Simulation summary

Calculations on BeSc2S4 (space group Pnma) with r²SCAN yield a theoretical band gap of 2.09 eV.
With HSE06, we obtain for tetragonal Rb2MnBr4 (space group I4/mmm, #139) a theoretical band gap of 4.57 eV.
Calculations on trigonal Rb3Lu2Cl9 (space group P-3m1, #164) with HSE06 yield a theoretical band gap of 6.12 eV.
Calculations on orthorhombic strontium metaniobate (SrNb2O6) (space group Amm2, #38) with r2SCAN+U yield a theoretical band gap of 2.41 eV. As measured, SrNb2O6 (P21/c) has a band gap of 4.18 eV (powder, UV-vis diffuse reflectance absorption edge).
With r²SCAN, we obtain for hexagonal LaCu4Zn (space group P-6m2, #187) a theoretical band gap of 0.00 eV.
Calculations on LiF·2H2O (space group I-42d) with DD-r2SCANH yield a theoretical band gap of 11.97 eV.
Calculations on rhombohedral AuPH (space group R-3m, #166) with HSE06 yield a theoretical band gap of 2.41 eV.
Calculations on rhombohedral SrZnHf2O6 (space group R3, #146) with HSE06 yield a theoretical band gap of 5.23 eV.